PbU2O2 in I4/mmm | r²SCAN | net magnetization: 0.00 μ_B/atom
CsAg3Hg2SnAs4Te2Se10 in P1, triclinic | r2SCAN+rVV10 | net magnetization: 0.00 μ_B/atom
Al4As2S3 in Pna21 | r2SCAN+rVV10 | net magnetization: 0.00 μ_B/atom
Tl8YBi7O16 in P2 | r²SCAN | net magnetization: 0.00 μ_B/atom
CuTiO3 in Cc | r2SCAN+U | net magnetization: 0.00 μ_B/atom
Er-Ga compound ErGa7 in Fm-3m, cubic | r²SCAN (remark: 4f moments left out) | net magnetization: 0.00 μ_B/atom
Zn4Ta2O9 (zinc tantalum oxide) in P-3c1, trigonal | HSE | net magnetization: 0.00 μ_B/atom
SrBiCoTiO6 in P4mm, tetragonal | r²SCAN | net magnetization: 0.00 μ_B/atom
FeNi2 in I4/mmm | r²SCAN | net magnetization: 1.41 μ_B/atom; vs expt.: FeNi2 (alloy, Fm-3m): saturation moment per atom 1.444 μB (2 K, SQUID)
Sr7LaTa6V2O24 in R32, rhombohedral | r²SCAN | net magnetization: 0.07 μ_B/atom
YMg5Al9C10 in Cm | r2SCANh | net magnetization: 0.00 μ_B/atom
AgGeSbS3 in P21/c | r²SCAN | net magnetization: 0.00 μ_B/atom
ordered WTe0.5Se0.75S0.75 in R3m, rhombohedral | r2SCAN+rVV10 | net magnetization: 0.00 μ_B/atom
Ba-Hg compound Ba3Hg5 in P63/mcm, hexagonal | r²SCAN | net magnetization: 0.00 μ_B/atom
Pb2CdMnS2Br4 in C2/m, monoclinic | r2SCAN+U+rVV10 | net magnetization: 0.00 μ_B/atom
GeSeS in I212121, orthorhombic | r2SCAN+rVV10 | net magnetization: 0.00 μ_B/atom
Ca10V6O25 (calcium vanadium oxide) in P-6, hexagonal | r2SCAN+U | net magnetization: 0.00 μ_B/atom
(NOF2)(BF4) in C2, monoclinic | r2SCAN+rVV10 | net magnetization: 0.00 μ_B/atom
Ge3P4 in P-43m, cubic | r²SCAN | net magnetization: 0.00 μ_B/atom
Li2Ni9Si3O16 in Cm, monoclinic | r²SCAN | net magnetization: 0.00 μ_B/atom
La9BiP6S2 in P2/m | r²SCAN | net magnetization: 0.00 μ_B/atom
hafnium(IV) selenide (HfSe2) in R-3m, rhombohedral | rev-vdW-DF2 | net magnetization: 0.00 μ_B/atom
orthorhombic ZnSnN2 in Pna21 | HSE | net magnetization: 0.00 μ_B/atom
Sb2SeS2 in R-3m, rhombohedral | r2SCAN+rVV10 | net magnetization: 0.00 μ_B/atom
diiron trioxide (Fe2O3) in C2/m, monoclinic | r2SCAN+U | net magnetization: 0.50 μ_B/atom; vs expt.: Fe2O3 (γ (maghemite)): saturation moment per atom 0.478 μB (0 K)
LaPaO4 (lanthanum protactinium oxide) in R-3m, rhombohedral | r²SCAN | net magnetization: 0.00 μ_B/atom
ZnAl4P4S in P3m1, trigonal | r²SCAN | net magnetization: 0.00 μ_B/atom
ordered K3Ta1.5Nb1.5O12B2 in Pm, monoclinic | r²SCAN | net magnetization: 0.00 μ_B/atom
Lu3Sc2Ge3 (lutetium scandium germanide) in P63/mcm, hexagonal | r²SCAN | net magnetization: 0.00 μ_B/atom
InSb2 (indium antimonide) in P-3m1, trigonal | r²SCAN | net magnetization: 0.00 μ_B/atom
CuCd2Se2I in P3m1, trigonal | r²SCAN | net magnetization: 0.00 μ_B/atom
Ta2Nb2C3S2 in R3m, rhombohedral | r2SCAN+D4 | net magnetization: 0.00 μ_B/atom